DFT results

According to PET-OMat-S (machine-learned potential), ordered Sc0.4In0.4Ga0.2N [R3m] has an elastic stiffness c44 of 85.89 GPa, a polycrystalline Poisson's ratio ν (Hill average) of 0.277, a polycrystalline longitudinal sound velocity of 6.875 km s⁻¹, a transverse elastic wave velocity in the polycrystal of 3.819 km s⁻¹ and a Debye temperature from elastic constants of 556.5 K. At the PBEsol level, NaCl-type CsF shows a static dielectric constant κ of 9.4. In experiments on it, the static permittivity is 7.27 (4.2 K). According to LDA, Ir3Ga intermetallic [Pm-3m] has an average DOS within approximately ±0.2 eV of the Fermi level of 1.151 states/eV per atom and an average vF of 2.966 10⁵ m/s. According to LDA, the titanium niobium aluminum carbide TiNbAlC [P-3m1] (-1.2% axial strain in the [1-100] direction) has a volume per atom of 13.6 Å³ per atom. At the PBE level, ordered AsSbSe0.5Te2.5 [Pm] shows a formation energy of -0.06 eV per atom. According to PBE, the scandium tin bismuth oxide ScSn2BiO6 [Imm2] has a harmonic average of the effective mass of holes over crystal directions of 0.922 m0. At the PBE+D3(BJ) level, Al3B3N4Sb2 [P3m1] (remark: doubtful) shows an average DOS within approximately ±0.4 eV of the Fermi level of 0.169 states/eV per atom. According to PBE+D3(BJ), InBiSb2Te6 [Cm] (uniaxial strain ∥ [010]: +2%, transverse dimensions constant) (remark: doubtful: the gap is so narrow that the bands may be crossed or inverted) has a computed minimum direct band gap of 0.447 eV. According to rigid-ion Morse (force field), B3 ZnO ((111) biaxial strain, ε = +3%) (remark: without LO-TO splitting) has an ω_max(Γ) of 436 1/cm. In the lab, unstrained ZnO (P63mc) shows a highest zone-centre phonon of 551.7 cm⁻¹ (single crystal, 10 K, inelastic neutron scattering). According to r2SCAN, CsCl-type RhIn [Pm-3m] (remark: doubtful: it includes the strain energy of another functional's geometry) has a formation energy of -0.52 eV per atom. At the GFN1-xTB (tight binding) level, the gallium aluminum arsenide GaAl2As3 [I-4m2] shows an arithmetic mean of the Voigt and Reuss shear moduli of 28.41 GPa, a VRH-averaged elastic modulus E of 74.15 GPa, a polycrystalline Poisson's ratio ν (Hill average) of 0.305, a theoretical Vickers hardness (Hv, empirical model) of 4.290 GPa, a polycrystalline longitudinal sound velocity of 4.854 km s⁻¹ and a transverse elastic wave velocity in the polycrystal of 2.571 km s⁻¹. At the EAM (force field) level, FePtPd6 [P4/mmm] shows a K0 of 201 GPa. According to PET-OMat-S (machine-learned potential), the lanthanum scandium aluminum oxide La2ScAlO6 [P4/mmm] (under an applied pressure of 3 GPa) has a volume per atom of 12.1 Å³ per atom. At the r2SCAN level, spinel Mg2SiO4 shows a volume per atom of 9.3 Å³ per atom. As measured, Mg2SiO4 (Fd-3m) has a volume of 9.36 Å³/atom (diffraction). At the PBEsol level, α-B [R-3m] (+1.5% uniaxial strain along [1-100]) shows an avg. transverse strain εT of -0.203 %. According to PBEsol, the cadmium manganese sulfide CdMnS2 [Cm] (+2.4% axial strain in the [100] direction) has a maximum first-shell bond length around cadmium of 2.545 angstrom and an avg. transverse strain εT of -0.904 %. At the PBE level, the scandium indium gallium oxide ScIn2GaO6 [R-3] (R-3 chemical order, 100% hetero-pairs) shows a total-energy difference E − E(ordered R3) of 2.834 meV atom⁻¹. At the r2SCAN level, the cesium iodide CsI [Fm-3m] ((001) biaxial strain, ε = -3%) (remark: without LO-TO splitting) shows an ω_max(Γ) of 78 1/cm. Measurements on unstrained CsI (Pm-3m) find a highest zone-centre phonon of 63.7 cm⁻¹ (give or take 1.7). According to PBE+D3(BJ), S [P3221] (+3% uniaxial strain along [1-100]) has a strain-induced change in total energy of 0.218 meV atom⁻¹ and an axial stress under uniaxial loading (tensile positive) of 0.257 GPa. At the PBE level, ordered Cd0.5Zn0.5Se0.5Te0.5 [R3m] shows a lowest zone-center optical phonon frequency (negative if imaginary) of 39.23 1/cm. At the PBEsol level, ordered Sc0.75Al0.25N [Cmmm] ((001) biaxial strain, ε = -1.6%) shows a strain-induced change in total energy of 9.004 meV atom⁻¹ and a ⟨σ∥⟩ (tension positive) of -8.405 GPa. At the PBE+D3(BJ) level, the lanthanum vanadium sulfide LaVS4 [P2/m] (at the lattice parameters of LaVSe4) shows an average DOS within approximately ±0.2 eV of the Fermi level of 0.636 states/eV per atom, an electron spin polarization in an energy window around EF of 93.07 % and a max. atomic spin moment ms of 1.781 μB. According to HSE06, AlGa2AsSb2 [P3m1] has a computed VBM–CBM gap of 0.92 eV. According to SevenNet-0 (machine-learned potential), PbSiF6 [R-3] (under biaxial strain of +1% in the (10-10) plane, other dimensions fixed) has a strain-induced change in total energy of 0.412 meV atom⁻¹ and a ⟨σ∥⟩ (tension positive) of 0.413 GPa.